- dissociative ionization of gaseous SnCl4(NH3) by electron impact to give SnCl4 + NH3⁺ + 2 e⁻: PBE0-D3(BJ)//ωB97X-D3(BJ) (remark: not checked against measurements) 0 K thermochemical threshold energy 10.64 eV
- MoOI3* → MoOI2* + I* on Mo(321): rev-vdW-DF2 (remark: this method missed its lab check; a pose with a barely broken bond is lower; the barrier may be too low, as DFT didn't follow the whole path) E_a from the adsorbed reactant 0.03 eV
- CHNH* → HCN* + H* step on the Si-terminated IrSi(011) slab (axes b < a < c): harmonic transition-state theory on r2SCAN+rVV10//rev-vdW-DF2 (remark: the same calculation in rev-vdW-DF2 missed its lab check on barriers) decadic logarithm of the forward rate coefficient in s⁻¹ at 200 °C -3.4, decadic logarithm of the forward rate coefficient in s⁻¹ at 300 °C -0.5, decadic logarithm of the forward rate coefficient in s⁻¹ at 400 °C 1.6, log10 k_b (s⁻¹ per site, unit coverages) at 300 °C 3.2
- polar orthorhombic (Pca21) ZrO2 with Al on 3.12% of the cation sites and Ta on 3.12% of the cation sites, stress-free, one quasi-random Zr30AlTaO64 cell: r²SCAN direction-averaged clamped-strain static permittivity 26.6, ε_a at fixed strain (static, long axis) 21.7, constant-strain static dielectric constant, b-axis component 28.9, κ along the polar axis c (static, fixed strain) 29.1
- gaseous SiF3(OSiMe3), name: trifluoro(trimethylsiloxy)silane: ωB97M-V//ωB97X-D3(BJ) (remark: the ion is at best metastable) Si 3p weight in the excess-electron MO of the relaxed anion 36 %, Si 3s weight in the excess-electron MO of the relaxed anion 31 %, F 2p weight in the excess-electron MO of the relaxed anion 19 %, proportion of the additional electron's orbital in the relaxed negative ion not described by the free atoms' occupied shells 9 %, RMS radius of the excess-electron orbital in the relaxed anion 1.8 angstrom
- α-quartz SiO2, pair made of S replacing O and B replacing Si (S_O–B_Si), charge 0, C1 symmetry, local vibrational mode: the 2nd highest of 4: RPBE at r2SCAN's lattice (remark: its lab check passed, but had no case like this) mode frequency (harmonic) 1204 cm⁻¹
- a (101) superlattice of rutile TiO2 and SiO2, 1 and 1 cation planes in turn, stress-free, space group P21, the ideal rutile cell's axes, single domain at 0 K and fixed strain: r2SCAN+rVV10 with PBEsol's Born charges and ε∞ (remark: this method missed its lab check; the cell is polar, so this may be a frozen ferroelectric's response; undoped rutile TiO2 comes out much too soft) dielectric constant κ normal to the layers, averaged over the field range ±1 MV/cm 49.0, induced polarization perpendicular to the layers at E = 1 MV/cm 4.25 μC/cm², W_st (1 MV/cm, E ⊥ layers) 2.22 J/cm³
- amorphous In-Ga-Zn oxide (In:Ga:Zn = 2:1:1), Zn atom (bonded to 4 O at 1.88 to 2.07 Å), defect-free, quenched sample 5: LAK on r2SCAN geometries (remark: such values missed their lab check; a learned potential made the glass) nuclear quadrupole coupling constant C_Q of ⁶⁷Zn -25.4 MHz
- a-HfO2/a-SiO2 capacitor with TiN(001) top and bottom electrodes and an extra 1.7 O atoms per nm², N atom (bonded to 5 Ti at 2.03 to 2.13 Å; 3.5 Å from the defect's centre; in the electrode's outer plane against the amorphous HfO2) at Si on Hf's site (3.4 Å into the amorphous HfO2 from the electrode's outer plane) in a stack: r²SCAN (remark: one small model of the interface; includes a wider rearrangement of the stack) ground-state QTAIM charge of N -1.69 e
- gas-phase dissociation LaHEt2⁺ (rearranged) → LaEt2⁺ + H: ωB97M-V//ωB97X-D3(BJ) (remark: not checked against measurements) energy of dissociation at 0 K 0.74 eV
- amorphous oxide with a metal composition of In:Ga:Zn = 3:1:2, O atom (bonded to 2 In, 1 Ga and 1 Zn at 1.79 to 2.29 Å), undefected host, quenched structure no. 4: r²SCAN (remark: such values missed their lab check; a learned potential made the glass) NQCC C_Q for ¹⁷O -3.39 MHz, electric field gradient asymmetry parameter 0.52
- interstitial S atom inside a free-standing 2H-WS2 monolayer at +2% biaxial strain: HSE (remark: the carrier is lower when delocalised; the same atoms are lower as another defect; one charge is never the lowest in HSE06 (negative U); such values missed their lab check) (−/0) defect level above the top of the valence band 2.38 eV, (−/0) defect level below the bottom of the conduction band -0.51 eV, defect level ε(0/-1) with respect to the vacuum level -3.64 eV
- cubic Au2ScAl [Fm-3m]: RPBE (remark: the lattice has imaginary phonons at 295 K in one or more functionals) unit-cell edge length a 6.6541 angstrom [expt.: a = 6.53 Å]
- orthorhombic Ni2Si [Pnma], C_i diffusion, along [100], the slowest diffusion direction: RPBE + harmonic transition-state theory on rescaled r2SCAN geometries and vibrations (remark: not checked against measurements) log10 of the diffusion coefficient in m²/s at 100 °C -23.5, log10 of the diffusion coefficient in m²/s at 400 °C -15.6, log10 of the diffusion coefficient in m²/s at 800 °C -11.9, diffusion E_a (local Arrhenius slope, 400 °C) 1.32 eV, base-10 logarithm of the Arrhenius prefactor for diffusion in m²/s at 400 °C -5.8
- pristine p(2×2)-reconstructed Si(100) with buckled dimers, N atom (in C3H8N; bonded to 2 C, and to Si of the surface) of the adsorbed product of the step Hf(NEtMe)4 → Hf(NEtMe)3* + NEtMe*, surface concentration Γ = 0.85 nm⁻²: r2SCAN on r2SCAN+rVV10 geometries (remark: the product may have lower forms) ground-state QTAIM charge of N -1.56 e, Bader charge on N in the core-hole state, including the charge of the hole -1.35 e, Bader electrons gained by the adsorbate upon core-hole creation (overestimates the charge transfer) 0.18
- polar o-phase (Pca21) Hf0.5Zr0.5O2 (001) film with 6 layers of metal ions and vacuum on both sides, polar axis c, Hf and Zr in alternate planes, with 2 × (F⁻ added on the positive face and O replaced by F on the negative face) per 26 Å² cell, faces named by its polarization as cut: one-shot HSE06 on r2SCAN+rVV10 orbitals and geometries (remark: not checked against measurements; the film left that phase as it relaxed, and what it became depends on the search) surface excess energy per unit area, averaged over the top and bottom surfaces and referenced to the crystal and free HF and H2O at 0 K -0.293 J m⁻², energy with respect to the bulk monoclinic (P21/c) phase and isolated HF and H2O molecules at 0 K -13.9 meV per cation